Benchmark for Ni2TiAl (Fm-3m)

Debye temperature: calculated: DFT-LDA 485.7 K; r2SCAN meta-GGA 488.1 K; RPBE 453.4 K; MACE-MPA-0 (machine-learned potential) 423.4 K; PET-OMAD-S (machine-learned potential) 457.9 K; GGA-PBEsol 480.6 K; GGA-PBE 461.1 K; EAM (force field) 279 K; PET-OMat-S (machine-learned potential) 446.6 K | lab: 411 K (calorimetric, low-temperature specific heat)
Density: calculated: DFT-LDA 6.638 g/cm³; r2SCAN meta-GGA 6.39 g/cm³; GGA-PBEsol 6.454 g/cm³; GGA-PBE 6.22 g/cm³ | lab: 6.38 g/cm³ (DO3)
Band gap: calculated: SCAN+rVV10 0.00 eV; r2SCAN+SOC 0.00 eV; HSE06 hybrid DFT 0.00 eV; r2SCAN meta-GGA 0.00 eV; SOGGA 0.00 eV; DFT-LDA 0.00 eV; TM 0.00 eV; vdW-DF2 0.00 eV; BLYP 0.00 eV; MS2 0.00 eV; HSEsol 0.00 eV; GGA-PBEsol 0.00 eV; PBEsol+SOC 0.00 eV; GGA-PBE 0.00 eV | lab: 0 eV (Heusler, a metal, no gap)